cubic MgRh3B (Pm-3m, #221); DFT-PBEsol; ρ(300 K): 21.8 μΩ·cm
rhombohedral BiAlSe3 (R3m, #160); rVV10 (remark: without LO-TO splitting); highest phonon wavenumber at q = 0 (without LO–TO splitting): 295 cm⁻¹
rhombohedral Sc2Se3 (R-3c, #167); DFT-HSE06; theoretical bandgap: 2.01 eV; vs measured: Sc2Se3 (Fddd): band gap = 2.13 eV
monoclinic Li4Ag4Se3S (Cm, #8); DFT-PBEsol (remark: doubtful); static k value: 12.5
tetragonal In5PAs4 (I-4m2, #119), (001)-plane biaxial strain: -1.2%; DFT-r2SCAN; ε⊥ (normal to the (001) plane): 1.296 %
KNa2Sb (Fm-3m); DFT-r2SCAN; theoretical minimum direct band gap: 1.411 eV; vs measured: band gap = 1.0 eV (cubic, p-type photocathode)
hexagonal Mo2Nb3N5 (P-6m2, #187); DFT-PBEsol; ρ(300 K): 77.1 μΩ·cm
CsRbSnBrCl3I2 (C2); DFT-r2SCAN; Γ-point frequency of the computational cell's topmost phonon branch: 278.2 cm⁻¹
cubic Ca3PbO5 (P-43m, #215); DFT-PBEsol; frequency of the lowest Γ-point optical mode (negative values denote imaginary frequencies): -59.01 cm⁻¹; signed birefringence (nε − nω): 0.000
pseudobrookite MgTi2O5; SevenNet-l3i5 (machine-learned potential); enthalpy of formation: -3.00 eV per atom; vs measured: formation enthalpy = -2509 kJ/mol, or -3.251 eV/atom (298 K, NIST-JANAF thermochemical tables)
rhombohedral Al7As5Sb2 (R3m, #160), at p = 6 GPa; DFT-r2SCAN; average volume per atom: 22.9 Å^3/atom
trigonal Nb2VAu9 (P-3m1, #164); DFT-HSE06; DOS near EF (about ±0.4 eV): 0.474 states/eV per atom; spin polarization near EF: 6.55 %; max. atomic spin moment ms: 2.768 μ_B
MnP-type WP, +2% strain along [100], no Poisson relaxation; DFT (LDA); DOS near EF (about ±0.2 eV): 0.452 states/eV per atom
BaSbAsO6 (P312); DFT-PBEsol (remark: without LO-TO splitting); highest phonon wavenumber at q = 0 (without LO–TO splitting): 677 cm⁻¹
rhombohedral InB3Sb2As2 (R3m, #160); DFT-PBEsol; DOS near EF (about ±0.2 eV): 0.162 states/eV per atom; isotropic shear modulus μ (Hill approximation): 41.93 GPa; Hill-averaged Young's modulus: 108.1 GPa; stiffness matrix element C11: 140.1 GPa; stiffness matrix element C12: 43.08 GPa; stiffness matrix element C13: 55.36 GPa
tetragonal Au2InPd2Sb (P-4m2, #115); DFT-r2SCAN; crystal density: 11.26 g/cc; mean NN distance: 2.765 angstrom; cell length a: 3.872 angstrom; cell parameter along the c axis: 8.298 angstrom; average distance from the Pd site to its 4 nearest neighbors: 2.738 angstrom
cubic Sc2PdAu (Fm-3m, #225); WC; average volume per atom: 18.3 Å^3/atom
cubic MnCo2Al (Fm-3m, #225), (001)-plane biaxial strain: +1.6%; DFT-HSE06 (remark: doubtful; without LO-TO splitting); highest phonon wavenumber at q = 0 (without LO–TO splitting): 284 cm⁻¹
orthorhombic Rb2PdS2 (Immm, #71), +0.5% uniaxial strain parallel to [100]; PBE0+SOC; theoretical minimum direct band gap: 3.537 eV
cubic ScNi4Cd (F-43m, #216); DFT-r2SCAN; DOS near EF (about ±0.2 eV): 0.648 states/eV per atom; Drude ħω_p (rms average over x, y and z): 3.844 eV; bulk resistivity × MFP, directional mean: 12.20 10⁻¹⁶ Ω m²
tetragonal B3N2P (I-4m2, #119), -1.6% uniaxial strain parallel to [110]; DFT-r2SCAN; strain energy per atom: 3.351 meV atom⁻¹; uniaxial stress (+ tensile, − compressive): -8.362 GPa
GaAl2P3 (Imm2); rSCAN; theoretical minimum direct band gap: 2.245 eV
tetragonal LiBaSeH (P4/nmm, #129); DFT (LDA); enthalpy of formation: -1.17 eV per atom
monoclinic Sr2SnGaSi (Pm, #6); DFT-HSE06; frequency of the lowest Γ-point optical mode (negative values denote imaginary frequencies): 75.66 cm⁻¹